At the PBE+D3(BJ) level, Na₆PBi (R3̄m) (+2.4% biaxial strain in the (0001) plane) shows a V/N of 24.4 A^3/atom. According to r2SCAN+D4, wurtzite indium(III) phosphide has a V/N of 25.5 A^3/atom. As measured, InP (F-43m) has a volume of 25.41 Å³/atom (diffraction). According to PET-OMat-S (machine-learned potential), LiAgNiTe₂ (C2/m) has a V/N of 25.6 A^3/atom. At the Stillinger-Weber (force field) level, CdHgSeTe (P3m1) shows a V/N of 30.8 A^3/atom. According to PBE, LaNi4B (P6/mmm) has a V/N of 13.1 A^3/atom. When it is measured, the volume is 13.90 Å³/atom (diffraction). According to PBE, In₂Ga₃PSb₄ (R3m) has a V/N of 30.7 A^3/atom. According to LDA, Rb₂ClI (R3̄m) has a V/N of 38.3 A^3/atom. At the PBEsol level, Zn₂SnGeO₆ (R3) (-0.8% biaxial strain in the (10-10) plane) shows a V/N of 10.3 A^3/atom. According to PBEsol, In₂NSb (P3m1) has a V/N of 23.5 A^3/atom. According to PET-OMat-S (machine-learned potential), Mn2GeMoO7 (Cm) has a V/N of 13.7 A^3/atom. At the Stillinger-Weber (force field) level, CdZnTe₂ (P3m1) shows a V/N of 31.0 A^3/atom. At the PBE level, Li2FBr (Pmmn) shows a V/N of 14.9 A^3/atom. According to r2SCAN, CsCl-type ruthenium monosilicide (Pm3̄m) (+3% biaxial strain in the (110) plane) has a V/N of 12.8 A^3/atom. At the MACE-MPA-0 (machine-learned potential) level, RhCo (Pm-3m) shows a V/N of 13.0 A^3/atom. At the PBE level, InGaO₃ (R3̄) (-2.4% uniaxial strain along [1-100]) shows a V/N of 11.5 A^3/atom. Measurements on unstrained InGaO3 (P63/mmc) find a volume of 11.42 Å³/atom (diffraction). According to PET-OMAD-S (machine-learned potential), WO3 (Pm-3m) has a V/N of 13.8 A^3/atom. As measured, WO3 (P21/c) has a volume of 13.24 Å³/atom (diffraction). According to PBE, rock-salt barium sulphide has a V/N of 33.4 A^3/atom. In experiments on it, the volume is 32.58 Å³/atom (diffraction). According to LDA, Bi₃Sb (Pm) (+0.75% uniaxial strain along [001]) has a V/N of 33.3 A^3/atom. According to r2SCAN, Ag2ZnPbS4 (I-42m) has a V/N of 23.6 A^3/atom. At the LDA level, Mg2TiSn3O10 (Cm) shows a V/N of 12.4 A^3/atom. According to MACE-MPA-0 (machine-learned potential), elemental iron (Fm3̄m) has a V/N of 10.3 A^3/atom. When it is measured, the volume is 11.58 Å³/atom (diffraction). According to PET-OMat-S (machine-learned potential), TiGe₂O₆ (C222) has a V/N of 18.1 A^3/atom. At the WC level, HfZr2N3 (C2/m) shows a V/N of 11.8 A^3/atom. According to PBEsol, NbTiN₂Br₂ (P6̄m2) has a V/N of 17.7 A^3/atom.